Simulation summary

orthorhombic Si (silicon) (space group Cmcm, no. 63) by GFN1-xTB (tight binding) -> calculated band-gap energy 0.46 eV; vs lab value: Si (phase not stated): band gap = 1.12 eV (near room temperature)
cubic Nd2Zr2O7 (neodymium zirconate) (space group Fd-3m, no. 227) by MACE-MPA-0 (machine-learned potential) -> V/N 14.3 Å^3/atom; vs lab value: volume = 13.86 Å³/atom (diffraction)
Sn5Si3 (space group P-43m) by PBEsol -> largest normal-mode wavenumber at the simulation cell's Brillouin-zone center 326.9 cm-1, enthalpy of mixing ΔH_mix with respect to pure Fd-3m silicon and Fd-3m tin 141.9 meV per atom
Ga2Se3, (010) film, about 12 Å thick, with S for the outermost Se by HSE06@PBE -> conduction band minimum below the vacuum level 3.82 eV
zinc-blende indium antimonide (110) surface, 9.4 Å film by PBE -> conduction band minimum below the vacuum level 3.87 eV; vs lab value: electron affinity = 4.59 eV (single crystal, (110) face, photoelectric threshold minus gap)
rhombohedral GaS (gallium(II) sulfide) (space group R-3m, no. 166), ultrathin sheet, 1 layer by PBE0+D3(BJ)-ATM -> ionisation energy 7.22 eV; vs lab value: GaS (P63/mmc): ionisation energy = 6.5 eV
Pb3SeTe2 (space group P-3m1), (10-10) surface, 7.9 Å film by PBE -> calculated band-gap energy 0.63 eV
orthorhombic TaAl intermetallic (space group Cmmm, no. 65), (010) surface plane, 10.5 Å film by r²SCAN (remark: doubtful: it includes the strain energy of another functional's geometry) -> specific surface energy 2.15 J/m²
monoclinic InTaS2Se2 (001) surface (space group P21/c, no. 14), 6.3 Å film by r²SCAN -> specific surface energy 0.23 J/m²
tetragonal CaMnBi2 intermetallic (space group P4/nmm, no. 129), (100) surface plane, 6.8 Å film by PBE (remark: not the ground state) -> E_vac − E_F 3.67 eV
hexagonal InGaSSe (space group P63mc, no. 186) by LDA -> lowest optical phonon frequency at Γ (imaginary shown as negative) 19.96 cm-1
WSSe, point defect Bi_Se in a sheet, 25% Bi by PBE (remark: doubtful: the moment doesn't fit the electron count, so bands are partly filled on this k-mesh) -> total spin magnetic moment of the cell 0.750 μB, largest on-site spin moment 0.084 μB
tetragonal Zn2SeTe (space group P-4m2, no. 115) by LAK -> calculated largest energy gap near the Fermi level 1.878 eV, calculated HOMO-LUMO gap 1.878 eV; vs lab value: ZnSe0.5Te0.5 (alloy, F-43m): band gap = 2.3 eV
monoclinic SnGeBi4Te8 (space group C2/m, no. 12), ultrathin sheet, 1 layer by PBE0@PBE -> calculated min. direct gap 1.851 eV
Re3Co (space group P63/mmc), (10-10) surface, 9.2 Å film by r²SCAN+rVV10 -> E_vac − E_F 4.82 eV
triclinic Si7Ge5N16 (space group P1, no. 1), point defect Sb_Ge (site 1 of 5), 1 in 5 by r²SCAN -> calculated largest energy gap near the Fermi level 2.025 eV, calculated HOMO-LUMO gap 0.585 eV